First-principles data

Al4Ni3 [C2/m], (001)-oriented surface, 4.6 Å film; PBEsol; work function 4.2 eV
SnPbSSe [R3m], (11-20)-oriented surface, 10.7 Å film; LDA; E_vac − E_CBM 4.0 eV
Pb2SSe [P4mm], (110) surface, 15.3 Å film; PET-OMAD-S (machine-learned potential); surface energy γ 0.2 J/m^2
ZnHg3Se2S2 [Pm]; LDA; formation energy -0.4 eV per atom
delta-cesium lead iodide, (010)-oriented surface, 4.8 Å film; PBEsol; E_vac − E_CBM 2.9 eV
alpha-Sn [Fd-3m], neutral Cu interstitial, 32-atom cell, from the pure elements; LDA (remark: doubtful: it includes the strain energy of another functional's geometry); formation enthalpy 1.2 eV
ordered Hf0.5Ti0.5O2 [C2/m], (100)-oriented surface, 15.0 Å film; PBEsol; E_vac − E_CBM 4.1 eV
silicon-I, (110)-oriented surface, 5.8 Å film, hydrogen-capped; LDA; E_vac − E_CBM 3.6 eV
Nb4AsN3 [C2]; r2SCAN; cell volume per atom 13 Å³ per atom
chromium(III) oxychloride [Pmmn], sheet, 2 layers; PBEsol+U; magnetization M 1.0 μB/atom
AlGaInAs3 [Imm2], (100)-oriented surface, 6.2 Å film; HSE06@PBE; theoretical smallest direct gap 1.331 eV
orthorhombic platinum silicide, substitutional arsenic impurity at the silicon site (As_Si), 1 in 16; PBEsol; substitutional energy 1.3 eV
SnO2 [P3121], (0001) surface, 6.3 Å film; PBE+D3(BJ); theoretical VBM–CBM gap 1.5 eV [experiment: SnO2 (P42/mnm): band gap 3.6 eV (n-type)]
zinc-blende Si0.5Ge0.5 [F-43m]; LDA; cell volume per atom 21 Å³ per atom
pyrite-type palladium diantimonide, (001)-oriented surface, 13.1 Å film; PBE; mean nearest-neighbor separation 2.656 angstrom; film thickness t from the outermost nuclear positions 11.03 angstrom; closest atom–atom distance 2.632 angstrom
TiMoCS [P-6m2], (11-20) surface, 6.4 Å film; PBE; mean nearest-neighbor separation 2.130 angstrom; film thickness t from the outermost nuclear positions 7.670 angstrom; closest atom–atom distance 1.964 angstrom
GeBi2Sb2Te7 [P3m1], substitutional titanium impurity at the antimony site (Ti_Sb) (site 2 of 2), 1 in 6; vdW-DF2 (remark: doubtful: it includes the strain energy of another functional's geometry); substitutional energy -0.9 eV
WC-type niobium nitride; PBEsol; cell volume per atom 11 Å³ per atom [experiment: volume 10.44 Å³/atom (diffraction)]
In2NP [P3m1], (11-20)-oriented surface, 9.7 Å film; SCAN (remark: doubtful: it includes the strain energy of another functional's geometry); surface energy γ 0.5 J/m^2
Li4RhH4 [I4/m], (001) surface, 8.1 Å film; r2SCAN; work function 3.0 eV
ordered InAs0.5Sb0.5 [P3m1]; PBEsol; formation energy -0.1 eV per atom
ZrOSe [P4/nmm], (100)-oriented surface, 9.1 Å film; r2SCAN; valence band maximum below the vacuum level 5.5 eV
CaLa2RuO6 [R-3], Ga substituting for Ru, 1 in 4; r2SCAN; net magnetic moment of the simulation cell (spin only) 7 Bohr magnetons; largest atomic spin magnetic moment 1.723 Bohr magnetons
sodium hexafluorophosphate [R-3], neutral phosphorus-site vacancy (V_P), 32-atom cell; HSEsol; theoretical maximum bandgap in the neighbourhood of the Fermi energy 4.979 eV; theoretical E_gap (HOMO-LUMO) 0.574 eV; net magnetic moment of the simulation cell (spin only) 5 Bohr magnetons; largest atomic spin magnetic moment 0.773 Bohr magnetons
Zn3CaO4 [Amm2], (010)-oriented surface, 7.8 Å film; PBEsol+D3(BJ) (remark: doubtful: the cell's symmetry or starting geometry may have kept it from a lower structure); theoretical VBM–CBM gap 0.0 eV
rutile germanium dioxide; PBE; unit-cell parameter a 4.480 angstrom; c 2.905 angstrom; ρ 5.959 g/cc; mean nearest-neighbor separation 1.898 angstrom; closest atom–atom distance 1.898 angstrom [experiment: a = 4.4, c = 2.87 Å (C4 (rutile) type), density 6.239 g/cm³ (tetragonal, 298 K)]
WTiO5 [Pmn2_1], (100)-oriented surface, 9.5 Å film; PBE; theoretical VBM–CBM gap 1.2 eV
tantalum monoboride [Fm-3m]; PBEsol (remark: doubtful: it includes the strain energy of another functional's geometry); formation energy -0.7 eV per atom
La4Sc3InO12 [P-1]; PBEsol; formation energy -3.4 eV per atom
ordered AlSe0.5S0.5, sheet; HSE06@PBE (remark: doubtful); valence band maximum below the vacuum level 6.5 eV
AgNaClBr [R3m], (11-20)-oriented surface, 4.1 Å film; PBE; surface energy γ 0.1 J/m^2
Mo2W2Se5Te3 [Cm], neutral tellurium-on-selenium antisite (Te_Se) (site 1 of 5), 24-atom cell; HSE06@PBE; theoretical maximum bandgap in the neighbourhood of the Fermi energy 1.173 eV; theoretical E_gap (HOMO-LUMO) 1.173 eV